Simulation summary

Li$_{3}$Ag (P6$_{3}$/mmc), point defect Cu$_{\mathrm{Li}}$, 1 out of 18
functional: PBEsol
lattice parameter a: 5.627 Å
cell parameter along the c axis: 4.603 Å
average nearest-neighbor distance at the 12-coordinate dopant site: 2.748 Å
atomic volume change ΔΩ/Ω$_{0}$: -3.113 %

orthorhombic ZnSiN2 (Pna21)
functional: PBEsol
lattice parameter a: 5.240 Å
lattice constant b: 6.241 Å
cell parameter along the c axis: 5.029 Å
mass per unit volume: 4.906 g/cm3
mean nearest-neighbour (NN) spacing: 1.815 Å
Zn–neighbour distance averaged over the 4 closest atoms: 2.037 Å
experiment: a = 5.246, b = 6.28, c = 5.022 Å (powder XRD, on the paper's own axes)

Li$_{2}$NbBiO$_{6}$ (R3), point defect W$_{\mathrm{Nb}}$, 1 out of 4
functional: PBEsol
lattice parameter a: 5.365 Å
cell parameter along the c axis: 14.25 Å
average nearest-neighbor distance at the 6-coordinate dopant site: 1.947 Å
atomic volume change ΔΩ/Ω$_{0}$: 0.479 %

CdHg2Se3 (P3m1)
functional: r2SCAN
lattice parameter a: 4.364 Å
cell parameter along the c axis: 10.67 Å

WTaSe$_{3}$Te (P3m1)
functional: PBE+D3(BJ)
lattice parameter a: 3.399 Å
cell parameter along the c axis: 13.00 Å

Cs2LiVO4 (Cmc21)
functional: PBEsol
lattice parameter a: 5.999 Å
lattice constant b: 12.12 Å
cell parameter along the c axis: 8.135 Å
mass per unit volume: 4.353 g/cm3
mean nearest-neighbour (NN) spacing: 2.073 Å
Li–neighbour distance averaged over the 4 closest atoms: 1.967 Å
experiment: a = 6.105, b = 12.226, c = 8.155 Å (on the paper's own axes)

SbVSe4 (P-6m2), Ti substituting for V, 1 in 4
functional: PBE+D3(BJ)
lattice parameter a: 3.496 Å
cell parameter along the c axis: 12.70 Å
average nearest-neighbor distance at the 6-coordinate dopant site: 2.578 Å
atomic volume change ΔΩ/Ω$_{0}$: 0.747 %

Ta$_{2}$Pt$_{2}$S$_{5}$ClSe$_{2}$ (P3m1), widely separated impurity pair
functional: PBE+D3(BJ)
remark: doubtful: the cells may differ in a second way, such as a distortion that only some of them made, so their differences needn't come from the stated change
lattice parameter a: 7.006 Å
cell parameter along the c axis: 10.91 Å

ferroelectric lithium metaniobate (R3c), point defect Zr$_{\mathrm{Nb}}$, 1 out of 8
functional: PBE
lattice parameter a: 5.204 Å
cell parameter along the c axis: 14.08 Å
average nearest-neighbor distance at the 3-coordinate dopant site: 2.048 Å
atomic volume change ΔΩ/Ω$_{0}$: 1.271 %

SnNbS$_{4}$ (P3m1), point defect Al$_{\mathrm{Nb}}$, 1 out of 4
functional: rev-vdW-DF2
lattice parameter a: 3.558 Å
cell parameter along the c axis: 11.74 Å
average nearest-neighbor distance at the 6-coordinate dopant site: 2.453 Å
atomic volume change ΔΩ/Ω$_{0}$: 1.117 %

WSiC$_{2}$ (P3m1)
functional: r2SCAN
lattice parameter a: 3.093 Å
cell parameter along the c axis: 11.11 Å

HfZrTiN$_{3}$ (P3m1), point defect Nb$_{\mathrm{Hf}}$, 1 out of 4
functional: PBE
lattice parameter a: 3.160 Å
cell parameter along the c axis: 7.696 Å
average nearest-neighbor distance at the 6-coordinate dopant site: 2.256 Å
atomic volume change ΔΩ/Ω$_{0}$: -0.730 %

cesium aluminum bromide (Pnma)
functional: PBE
lattice parameter a: 12.63 Å
lattice constant b: 7.697 Å
cell parameter along the c axis: 10.30 Å
mass per unit volume: 3.179 g/cm3
mean nearest-neighbour (NN) spacing: 2.590 Å
minimum atomic pair distance r$_{min}$: 2.316 Å
experiment: a = 12.214, b = 7.53, c = 9.929 Å (293 K, diffraction, on the paper's own axes)

Cs$_{4}$PCl (Pmc2$_{1}$)
functional: PBE
lattice parameter a: 5.849 Å
lattice constant b: 11.05 Å
cell parameter along the c axis: 8.888 Å

trigermanium tetranitride (P31c)
functional: PBE
lattice parameter a: 8.330 Å
cell parameter along the c axis: 6.026 Å
experiment: a = 8.196, c = 5.93 Å (α)

VP$_{2}$O$_{7}$ (P2$_{1}$)
functional: PBE
lattice parameter a: 4.858 Å
lattice constant b: 8.113 Å
cell parameter along the c axis: 6.883 Å
mass per unit volume: 2.847 g/cm3
mean nearest-neighbour (NN) spacing: 1.573 Å
conventional unit-cell parameter β: 104.7 °
experiment: a = 4.772, b = 7.871, c = 6.862 Å (powder, diffraction, on the paper's own axes)

ordered W$_{0.5}$Mo$_{0.5}$Te$_{2}$ (Cm)
functional: r2SCAN+rVV10
lattice parameter a: 14.40 Å
lattice constant b: 3.545 Å
cell parameter along the c axis: 6.142 Å
mass per unit volume: 8.454 g/cm3
mean nearest-neighbour (NN) spacing: 2.721 Å
conventional unit-cell parameter β: 98.17 °

Zr$_{2}$Sn$_{2}$S$_{7}$Se (P3m1)
functional: r2SCAN+D3(BJ)
lattice parameter a: 3.679 Å
cell parameter along the c axis: 23.87 Å

Ga2TeSe (R3m)
functional: r2SCAN+D3(BJ)
lattice parameter a: 3.921 Å
cell parameter along the c axis: 24.70 Å
mass per unit volume: 5.241 g/cm3
mean nearest-neighbour (NN) spacing: 2.496 Å
average spacing between neighboring layers: 8.233 Å

ZrSeTe (P-6m2), point defect Sb$_{\mathrm{Te}}$, 25% Sb doping
functional: rev-vdW-DF2
lattice parameter a: 3.721 Å
cell parameter along the c axis: 13.54 Å
average nearest-neighbor distance at the 3-coordinate dopant site: 3.076 Å
atomic volume change ΔΩ/Ω$_{0}$: -2.247 %

CdZn2O3 (R3), N substituting for O (site 2 of 4), 4.17% N
functional: r2SCAN
lattice parameter a: 5.813 Å
cell parameter along the c axis: 16.29 Å
average nearest-neighbor distance at the 4-coordinate dopant site: 1.978 Å
atomic volume change ΔΩ/Ω$_{0}$: -0.167 %

ordered Ta$_{0.5}$Nb$_{0.5}$Ru$_{3}$ (C2/m)
functional: r2SCAN
lattice parameter a: 8.713 Å
lattice constant b: 3.861 Å
cell parameter along the c axis: 7.723 Å

copper
functional: PBEsol
lattice parameter a: 3.558 Å
mass per unit volume: 9.372 g/cm3
mean nearest-neighbour (NN) spacing: 2.516 Å
minimum atomic pair distance r$_{min}$: 2.516 Å
experiment: a = 3.608 Å (fcc, 293 K), density = 8.93 g/cm³ (fcc)

HfZrNbS$_{6}$ (Cm), point defect P$_{\mathrm{S}}$ (next to 1 Nb and 2 Zr), 16.7% P doping
functional: PBE+D3(BJ)
lattice parameter a: 12.82 Å
lattice constant b: 3.519 Å
cell parameter along the c axis: 8.311 Å
average nearest-neighbor distance at the 3-coordinate dopant site: 2.522 Å
atomic volume change ΔΩ/Ω$_{0}$: -0.395 %